We ran DFT-LDA on Ti2TaBi [P4/mmm] and found that its density of states within about 0.2 eV of the Fermi level is 0.724 states/eV per atom and its mean Fermi velocity is 3.417 10⁵ m/s.
When Zr5C2N3 [No. 187] is calculated with optB86b-vdW, the density of states within about 0.2 eV of the Fermi level is 0.527 states/eV per atom.
When CaNi2LiZn2 [No. 164] is calculated with HSE, the density of states within about 0.2 eV of the Fermi level is 0.370 states/eV per atom.
We ran DFT-LDA on MgSn2 [No. 12] and found that its density of states within about 0.2 eV of the Fermi level is 0.484 states/eV per atom and its mean Fermi velocity is 11.20 10⁵ m/s.
We ran WC on TiMo2CN2 [No. 156] and found that its density of states within about 0.2 eV of the Fermi level is 0.390 states/eV per atom, its spin polarisation near the Fermi level is -7.77 % and its largest spin moment on one atom is 0.162 μB.
We ran rev-vdW-DF2 on TaNb5 [Cmmm] (on the lattice of TaMo5) and found that its density of states within about 0.2 eV of the Fermi level is 1.261 states/eV per atom.
We ran DFT-LDA on YAg2Zn2 [No. 139] (ε_biax = -1.2% in the (110) plane) and found that its density of states within about 0.2 eV of the Fermi level is 0.549 states/eV per atom.
We ran r2SCAN+rVV10 on MnCo2Al [Fm-3m] (-0.8% biaxial strain in the (001) plane) and found that its density of states within about 0.2 eV of the Fermi level is 0.540 states/eV per atom, its mean Fermi velocity is 1.873 10⁵ m/s, its spin polarisation near the Fermi level is 38.75 %, its largest spin moment on one atom is 2.878 μB, its energy relative to the unstrained cell is 1.212 meV/atom and its mean in-plane stress, positive in tension is -2.263 GPa.
When Ca2LaSe3 [No. 71] is calculated with r2SCAN+SOC, the density of states within about 0.2 eV of the Fermi level is 0.349 states/eV per atom.
When Cd2GeSiAs4 [I-42m] is calculated with BEEF-vdW, the density of states within about 0.2 eV of the Fermi level is 0.241 states/eV per atom.
We ran GGA-PBEsol on Rh2PdZn3 [P4/mmm] (-0.5% biaxial strain in the (100) plane) and found that its density of states within about 0.2 eV of the Fermi level is 0.410 states/eV per atom, its energy relative to the unstrained cell is 0.395 meV/atom and its mean in-plane stress, positive in tension is -1.006 GPa.
When NiRhF6 [No. 148] is calculated with WC, the density of states within about 0.2 eV of the Fermi level is 0.795 states/eV per atom, the spin polarisation near the Fermi level is -48.95 % and the largest spin moment on one atom is 1.690 μB.
We ran HSE on PtPbBiO6 [P312] (+1.2% biaxial strain in the (0001) plane) and found that its density of states within about 0.2 eV of the Fermi level is 0.278 states/eV per atom, its energy relative to the unstrained cell is 3.072 meV/atom and its mean in-plane stress, positive in tension is 2.997 GPa.
When SrMnGe [No. 129] ([001] axis strained uniaxially by +2%) is calculated with OFR2, the density of states within about 0.2 eV of the Fermi level is 0.594 states/eV per atom, the spin polarisation near the Fermi level is -39.68 % and the largest spin moment on one atom is 2.502 μB. In experiments on unstrained SrMnGe (P4/nmm), the ordered moment is 3.29 μB (for Mn, at a low temperature, by neutron diffraction).
When HfRhCuZn [No. 119] is calculated with HSE, the density of states within about 0.2 eV of the Fermi level is 0.239 states/eV per atom, the mean Fermi velocity is 3.680 10⁵ m/s, the shear modulus (Hill average) is 42.65 GPa, the Young's modulus (Hill average) is 117.3 GPa, the elastic constant C11 is 168.9 GPa and the elastic constant C12 is 149.0 GPa.
We ran HSE on TiAlH6 [No. 148] (remark: doubtful: a missing or small moment may come from starting with too little spin, or none) and found that its density of states within about 0.2 eV of the Fermi level is 0.280 states/eV per atom.